First-principles data

Q: What does HSE06 give for HfW2VO8 (#115)?
A: The maximum local spin moment is 2.068 Bohr magnetons.

Task: estimate the LDA result for LaBiFe2O6 (#146) (+2% (0001) biaxial strain, out-of-plane dimension fixed).
Answer: maximum local spin moment 3.891 Bohr magnetons

Q: What does PBE give for a sheet of MnBr2 (on the lattice of FeBr2)?
A: The maximum local spin moment is 4.385 Bohr magnetons.

Q: What does PBE+U give for Eu3RhZn10 (Pmmm)?
A: The maximum local spin moment is 6.760 Bohr magnetons.

Task: estimate the PBEsol result for crednerite (CuMnO2) (remark: not the ground state).
Answer: maximum local spin moment 3.631 Bohr magnetons
As measured, CuMnO2 (C2/m) has an ordered moment of 3.03 μB (for Mn, 4 K, neutron powder diffraction).

Q: What does PBEsol give for CsCl-type GdCd (fixed CaCd cell)?
A: The maximum local spin moment is 6.936 Bohr magnetons.

Task: estimate the PBE+U result for BeMn2GeO4 (#20).
Answer: maximum local spin moment 4.510 Bohr magnetons

Task: estimate the PBE result for FeVO4-II (remark: not the ground state).
Answer: maximum local spin moment 3.963 Bohr magnetons
Experiment gives FeVO4 (P-1) an ordered moment of 4.51 μB (for Fe, the largest of three sites, along the ellipse's major axis, at 2 K, by neutron diffraction).